Simulation summary

Task: estimate the r²SCANh result for cubic ZrBaO₃ (space group No. 221).
Answer: C33 327 GPa, C44 93.8 GPa and C66 93.8 GPa

Q: What does B3LYP give for Sn₄Ni₃ (space group No. 12)?
A: The bulk modulus B is 92 GPa.

In the lab, In4Ba5Te4S7 (Imm2) shows a band gap of 2.13 eV (optical absorption edge).
Q: What does revPBE+D3 give for In₄Ba₅Te₄S₇ (space group No. 44)?
A: The calculated VBM–CBM gap is 1.32 eV.

Q: What does G₀W₀@r²SCAN give for Bi2I4O13 (space group P212121) (on the r2SCAN structure)?
A: The calculated lowest direct bandgap is 5.01 eV.